{"formula": "CsRbSnClI₅", "sg": "Imm2, #44", "xc": "PET-MAD-S 1.6 (machine-learned potential)", "mean atomic volume [A^3/atom]": 42}
{"formula": "LuV₄Cr₃O₁₂", "sg": "C2/m, #12", "xc": "PBE+U", "mean atomic volume [A^3/atom]": 11}
{"formula": "Pb2ZrNbO6", "sg": "P4/mmm", "case": "started as P4/mmm", "xc": "DFT (PBEsol)", "mean atomic volume [A^3/atom]": 14}
{"formula": "2H-GaP", "case": "uniaxial strain ε = +1.6% along [112̄0]", "xc": "DFT (PBEsol)", "mean atomic volume [A^3/atom]": 20, "lab value": "unstrained GaP (F-43m): volume 20.24 Å³/atom (diffraction)"}
{"formula": "D022-TiGa3", "sg": "I4/mmm", "case": "-3% uniaxial strain along [110]", "xc": "PET-OMat-S (machine-learned potential)", "mean atomic volume [A^3/atom]": 16, "lab value": "unstrained TiGa3 (I4/mmm): volume 15.75 Å³/atom (diffraction)"}
{"formula": "Bi₄PO₄Cl", "sg": "C2/m, #12", "case": "biaxially strained by -1% in the (001) plane", "xc": "DFT (PBE)", "mean atomic volume [A^3/atom]": 19}
{"formula": "Fe₂CoNi", "sg": "I4̄m2, #119", "xc": "DFT (PBEsol)", "mean atomic volume [A^3/atom]": 11}
{"formula": "Ni₃O₂", "sg": "R3̄m, #166", "xc": "PET-MAD-S 1.6 (machine-learned potential)", "mean atomic volume [A^3/atom]": 11}
{"formula": "Mg2Cd2ZnHgTe6", "sg": "C2", "case": "+1% biaxial strain in the (100) plane", "xc": "DFT-LDA", "mean atomic volume [A^3/atom]": 32}
{"formula": "CuPt-type GaSb₀.₅As₀.₅", "xc": "MACE-MPA-0 (machine-learned potential)", "mean atomic volume [A^3/atom]": 27}
{"formula": "ordered Mg₀.₅Zn₀.₅O", "sg": "Pm, #6", "case": "biaxially strained by -1% in the (001) plane", "xc": "PET-OMat-S (machine-learned potential)", "mean atomic volume [A^3/atom]": 10}
{"formula": "monoclinic HfO₂", "case": "biaxially strained by +1% in the (010) plane", "xc": "PET-OMAD-S (machine-learned potential)", "mean atomic volume [A^3/atom]": 11, "lab value": "unstrained HfO2 (P21/c): volume 11.53 Å³/atom (diffraction)"}
{"formula": "W4S3Se4Te", "sg": "Cm", "case": "+1.6% uniaxial strain along [010]", "xc": "GFN1-xTB (tight binding)", "remark": "doubtful: it relaxed to a cell whose proportions differ from the given one's by over 8%", "mean atomic volume [A^3/atom]": 18}
{"formula": "Li₂Zn₂AlSb", "sg": "R3m, #160", "case": "uniaxial strain ε = +1% along [0001]", "xc": "PET-OMAD-S (machine-learned potential)", "mean atomic volume [A^3/atom]": 18}
{"formula": "BaSrRu₂O₆", "sg": "P4/mmm, #123", "case": "under 3 GPa", "xc": "DFT (PBEsol)", "mean atomic volume [A^3/atom]": 12}
{"formula": "WMoS2Se2", "sg": "P-6m2", "case": "at 8 GPa", "xc": "optB88-vdW", "mean atomic volume [A^3/atom]": 18}
{"formula": "PtCoNi₂Ge₂Si₂", "sg": "Pm, #6", "case": "biaxially strained by -1.5% in the (010) plane", "xc": "PET-OMat-S (machine-learned potential)", "mean atomic volume [A^3/atom]": 14}
{"formula": "TaCrN₂", "sg": "P3m1, #156", "case": "FM ordering", "xc": "DFT (PBEsol)", "mean atomic volume [A^3/atom]": 11}
{"formula": "wurtzite InP", "case": "uniaxial strain ε = +2% along [0001]", "xc": "PET-MAD-S 1.6 (machine-learned potential)", "mean atomic volume [A^3/atom]": 26, "lab value": "unstrained InP (F-43m): volume 25.41 Å³/atom (diffraction)"}
{"formula": "ordered Sn₀.₃₇₅Si₀.₁₂₅Ge₀.₅", "sg": "P3m1, #156", "xc": "PET-MAD-S 1.6 (machine-learned potential)", "mean atomic volume [A^3/atom]": 27}
{"formula": "Hg₂SnF₆", "sg": "P3̄1m, #162", "xc": "r2SCAN meta-GGA", "mean atomic volume [A^3/atom]": 17}
{"formula": "PtAg", "sg": "P6̄m2, #187", "case": "uniaxial strain ε = +1.5% along [0001]", "xc": "WC", "mean atomic volume [A^3/atom]": 16}
{"formula": "K₂PdC₂", "sg": "P3̄m1, #164", "case": "uniaxial strain ε = +1.2% along [0001]", "xc": "DFT (PBE)", "mean atomic volume [A^3/atom]": 25}
{"formula": "wurtzite InN", "case": "biaxially strained by +0.75% in the (0001) plane", "xc": "LAK", "mean atomic volume [A^3/atom]": 16, "lab value": "unstrained InN (P63mc): volume 15.39 Å³/atom (diffraction)"}